Computed values

[r2SCAN] rhombohedral potassium sodium fluoride (KNaF₂) (space group R3̄m): frequency of the lowest Γ-point optical mode (negative values denote imaginary frequencies) = -95.66 cm-1, average high-frequency dielectric constant = 1.675, mean long-wavelength refractive index = 1.294, linear birefringence (e-ray index minus o-ray index) = -0.013
[OFR2] tetragonal HfIn₂Al intermetallic (space group I4̄m2): volume = 20.0 Å³ per atom
[rigid-ion Morse (force field)] anatase TiO₂, +2% biaxial strain in the (100) plane: volume = 11.7 Å³ per atom [experimental value: unstrained TiO2 (I41/amd): volume = 11.37 Å³/atom (298 K, diffraction)]
[r2SCAN] tetragonal CoNi₂ intermetallic (space group I4/mmm), +0.5% biaxial strain in the (001) plane: cell length a = 2.459 Å, cell length c = 10.52 Å, ρ = 9.205 g/cc, average nearest-neighbor distance ⟨dNN⟩ = 2.459 Å, minimum first-shell distance around Ni = 2.459 Å, d_max from Ni to its first coordination shell = 2.479 Å
[LDA] rhombohedral Ga₄AlPAs₄ (space group R3m): volume = 21.7 Å³ per atom
[r2SCAN+rVV10] cubic YIr₄In intermetallic (space group F4̄3m): average DOS within approximately ±0.2 eV of the Fermi level = 0.965 states/eV per atom
[HSE06] hexagonal titanium niobium aluminum carbide (Ti₆NbAlC₄) (space group P6̄m2): volume = 12.7 Å³ per atom
[SCAN+rVV10] LaCuIn (space group P63/mmc) (remark: doubtful: it relaxed to a cell whose proportions differ from the given one's by over 8%): E_f = -0.45 eV atom⁻¹
[r2SCAN] monoclinic HfZrGe₂O₈ (space group Cm), at 10 GPa: frequency of the lowest Γ-point optical mode (negative values denote imaginary frequencies) = 87.80 cm-1, average high-frequency dielectric constant = 3.870, mean long-wavelength refractive index = 1.967
[rev-vdW-DF2] trigonal zinc hafnium nitride (ZnHfN₂) (space group P3m1), +4.5% uniaxial strain along [0001], other dimensions held: E_strained − E_unstrained = 25.93 meV/atom, uniaxial stress (tension positive) = 14.95 GPa
[MACE-MPA-0 (machine-learned potential)] Ga3AlN4 (space group Cm): frequency of the lowest Γ-point optical mode (negative values denote imaginary frequencies) = 85.46 cm-1
[r2SCAN] cubic RhRu intermetallic (space group Pm3̄m) (remark: without LO-TO splitting): maximum zone-center phonon frequency (no LO-TO splitting) = 142 cm-1
[PBEsol] tetragonal palladium nickel silicide (PdNiSi) (space group P4/nmm): volume = 12.4 Å³ per atom
[PET-MAD-S 1.6 (machine-learned potential)] alpha-WO₃ (space group P4/nmm): volume = 13.9 Å³ per atom [experimental value: volume = 13.83 Å³/atom (diffraction)]
[MS-PBEl] monoclinic cesium rubidium gold phosphide (Cs₃RbAu₂P₂) (space group Pm): calculated minimum direct energy gap = 1.121 eV
[PBEsol] ScBi2SbS6 (space group P1), +1.2% uniaxial strain along [001]: E_strained − E_unstrained = 0.524 meV/atom, uniaxial stress (tension positive) = 0.553 GPa
[HSE06] monoclinic Sr₂CdPAs (space group P2₁/m): E_f = -0.98 eV atom⁻¹
[PBE0] HgZn3S2Se2 (space group Pmm2): calculated band gap = 2.31 eV
[LDA] monoclinic SiSeS (space group P2/m): volume = 19.1 Å³ per atom
[PBEsol] RbZn2BO3Cl2 (space group R32), at 6 GPa (remark: without LO-TO splitting): maximum zone-center phonon frequency (no LO-TO splitting) = 1278 cm-1
[PBEsol] monoclinic scandium titanium oxide (Sc₂Ti₄O₁₁) (space group C2/m) (remark: doubtful): electron band mass = 1.67 m₀
[HSE06] tetragonal AgAu₅TaNbS₈ (space group P4̄m2): calculated band gap = 1.55 eV
[r2SCAN] tetragonal Mg₅Se₂Te₃ (space group I4̄m2): E_f = -1.21 eV atom⁻¹
[N12] geikielite (MgTiO₃) (space group R3̄), -3.6% uniaxial strain along [1-100], other dimensions held: average high-frequency dielectric constant = 4.670, mean long-wavelength refractive index = 2.161 [experimental value: unstrained MgTiO3 (geikielite (hexagonal), R-3): refractive index = 2.19 (mean index)]
[PET-MAD-S 1.6 (machine-learned potential)] MgTa3C (space group Pm-3m): E_f = -0.12 eV atom⁻¹
[PBEsol] CsVCl6 (space group R-3) (remark: doubtful): electron band mass = 2.15 m₀
[r2SCAN] B19 VPt: E_f = -0.60 eV atom⁻¹
[optB88-vdW] orthorhombic MoPd₂ intermetallic (space group Cmcm): average DOS within approximately ±0.2 eV of the Fermi level = 0.586 states/eV per atom
[PBEsol] Ba2BiTaO6 (space group C2/m): frequency of the lowest Γ-point optical mode (negative values denote imaginary frequencies) = 61.91 cm-1, average high-frequency dielectric constant = 5.680, mean long-wavelength refractive index = 2.383
[PBEsol+U] monoclinic sodium tin oxide (Na₂SnO₃) (space group C2/c): calculated band gap = 2.02 eV
[PET-OMat-S (machine-learned potential)] tetragonal PtIr₂Cu intermetallic (space group P4/mmm) (remark: without LO-TO splitting): maximum zone-center phonon frequency (no LO-TO splitting) = 228 cm-1
[DD-RSH-CAM] monoclinic MgSiO₃ (space group C2/m), +1.6% biaxial strain in the (001) plane: calculated band gap = 8.68 eV [experimental value: unstrained MgSiO3 (enstatite, Pbca): band gap = 8.8 eV (300 K, normal-incidence specular reflectance)]